DFT results

DFT (LDA) predicts that Sn3S5Se in P3m1 (remark: doubtful: it includes the strain energy of another functional's geometry) has a formation energy of -0.48 eV per atom. DFT-PBEsol gives Ta2NbWC4 in R3m a formation energy of -0.45 eV per atom. SevenNet-l3i5 (machine-learned potential) gives TiTaO4 in Cmmm a formation energy of -2.85 eV per atom. DFT (LDA) predicts that ordered Mo0.5W0.5SSe in P-6m2 (remark: doubtful: it includes the strain energy of another functional's geometry) has a formation energy of -0.87 eV per atom. r²SCAN+rVV10 gives VSnSe4 in P-3m1 a formation energy of -0.58 eV per atom. DFT-PBEsol gives PtRuGeSi in P21 (remark: doubtful: it includes the strain energy of another functional's geometry) a formation energy of -0.45 eV per atom. vdW-DF-cx predicts that ordered Zr0.5Ti0.5SnSe4 in P2/m has a formation energy of -0.80 eV per atom. DFT-PBE predicts that BiVC2 in P63mc (remark: doubtful: it includes the strain energy of another functional's geometry) has a formation energy of 0.87 eV per atom. DFT-PBE predicts that Rh2NiCu in Cm (remark: doubtful: it includes the strain energy of another functional's geometry) has a formation energy of 0.12 eV per atom. rev-vdW-DF2 gives Pb2Si4C5Ge in P3m1 a formation energy of 0.34 eV per atom. DFT-PBE predicts that AgTe3 in Im-3m has a formation energy of -0.02 eV per atom. DFT-PBE gives AuSn in R-3m a formation energy of -0.09 eV per atom. When AuSn (P63/mmc) is measured, the formation enthalpy is -30.51 kJ/mol (273 K, liquid-metal solution calorimetry). SevenNet-0 (machine-learned potential) gives MgSnP2 in R3m a formation energy of -0.27 eV per atom. DFT-r2SCAN predicts that BaSrZrSnO6 in P42/mmc has a formation energy of -3.04 eV per atom. PW91 gives ScTiO3 in R-3c (remark: doubtful: it includes the strain energy of another functional's geometry) a formation energy of -3.19 eV per atom. PBE+D3(BJ) gives ordered SnS1.5Se0.5 in P-6m2 a formation energy of -0.22 eV per atom.